How well do first-principles methods describe MnPd5P (P4/mmm)?

### Lattice constant c
| source | value | notes |
|---|---|---|
| PBEsol | 6.745 Å | calculated |
| experiment | 6.867 Å | tetragonal anti-CeCoIn5 type, 300 K, single-crystal XRD |

### Lattice constant a
| source | value | notes |
|---|---|---|
| PBEsol | 3.877 Å | calculated |
| experiment | 3.899 Å | tetragonal anti-CeCoIn5 type, 300 K, single-crystal XRD |

### Net moment
| source | value | notes |
|---|---|---|
| HSE06 | 0.677 μB/atom | calculated |
| WC | 0.628 μB/atom | calculated |
| AM05 | 0.631 μB/atom | calculated |
| TASK | 0.667 μB/atom | calculated |
| r²SCAN | 0.662 μB/atom | calculated |
| PBEsol+SOC | 0.629 μB/atom | calculated |
| PBEsol | 0.629 μB/atom | calculated |
| HSE12 | 0.681 μB/atom | calculated |
| experiment | 0.5714 μB | saturation moment per atom, anti-CeCoIn5-type tetragonal, powder, 2 K, isothermal magnetization |